First-principles data

Te$_{4}$Ti$_{3}$ (space group C2/m, #12), +1% (001) biaxial strain
functional: PET-OMat-S (machine-learned potential)
energy difference ΔE with respect to the unstrained lattice: 1.413 meV/atom
average in-plane stress (tensile positive): 0.901 GPa

N$_{3}$NbTa$_{3}$Zr$_{2}$ (space group Cm, #8), +1.5% (001) biaxial strain, out-of-plane dimension fixed
functional: DFT (PBEsol)
electronic density of states near the Fermi level (within about 0.2 eV): 0.339 states/eV per atom
energy difference ΔE with respect to the unstrained lattice: 10.83 meV/atom
average in-plane stress (tensile positive): 8.236 GPa

VTaO4 (space group I-4m2), spins alternating (101) planes
functional: r2SCAN meta-GGA
calculated E$_{g}$: 0.00 eV

As$_{3}$LaW (space group R-3c, #167)
functional: DFT (PBE)
remark: doubtful: it includes the strain energy of another functional's geometry
ΔH$_{f}$: -0.32 eV/atom

Al$_{3}$Ga$_{2}$N$_{5}$ (space group R3m, #160)
functional: DFT (PBEsol)
CBM effective mass: 0.24 m_e

molybdenum ditelluride (MoTe$_{2}$), free-standing 2D crystal
functional: DFT (PBE)
conduction band minimum below the vacuum level: 3.80 eV

HfS$_{8}$Zr$_{3}$ (space group P1, #1), uniaxial strain ε = -0.8% along [100]
functional: DFT (PBE)
maximum distance from Zr to its first-shell neighbors: 2.721 angstrom
avg. transverse strain ε$_{T}$: 0.168 %

CdHgS$_{2}$ (space group P3m1, #156), uniaxial strain ε = +1% along [0001]
functional: HSE06@PBE
calculated lowest direct band-gap energy E$_{dir}$: 1.120 eV

AlN$_{2}$Nb (space group P3m1, #156)
functional: PET-OMAD-S (machine-learned potential)
ΔH$_{f}$: -1.04 eV/atom

TaWMo2Se8 (space group Cm), +2.25% uniaxial strain along [010]
functional: PBE+D3(BJ)
energy difference ΔE with respect to the unstrained lattice: 5.018 meV/atom
uniaxial stress (tension positive): 3.524 GPa

Ge$_{7}$Si$_{3}$ (space group R3m, #160), uniaxial strain ε = -2% along [11-20]
functional: Tersoff (force field)
energy difference ΔE with respect to the unstrained lattice: 3.917 meV/atom
uniaxial stress (tension positive): -2.850 GPa

zirconium dioxide (ZrO$_{2}$) (space group P4$_{2}$/nmc, #137)
functional: PET-MAD-S 1.6 (machine-learned potential)
atomic volume: 11.3 Å3/atom
measured: volume = 11.16 Å³/atom (diffraction)

4H-zinc sulphide
functional: DFT (PBE)
ΔH$_{f}$: -0.80 eV/atom
measured: ZnS (sphalerite, F-43m): formation enthalpy = -202.9 kJ/mol (298 K)

GaN$_{2}$Sc (space group P-4m2, #115), using the InGaN$_{2}$ cell parameters
functional: DFT (PBEsol)
calculated lowest direct band-gap energy E$_{dir}$: 2.555 eV

double perovskite Ca$_{2}$O$_{6}$SiTi, +1.5% (001) biaxial strain
functional: DFT (PBE)
CBM effective mass: 1.02 m_e

AsCdCs$_{4}$P (space group R3m, #160)
functional: DFT (PBEsol)
ΔH$_{f}$: -0.38 eV/atom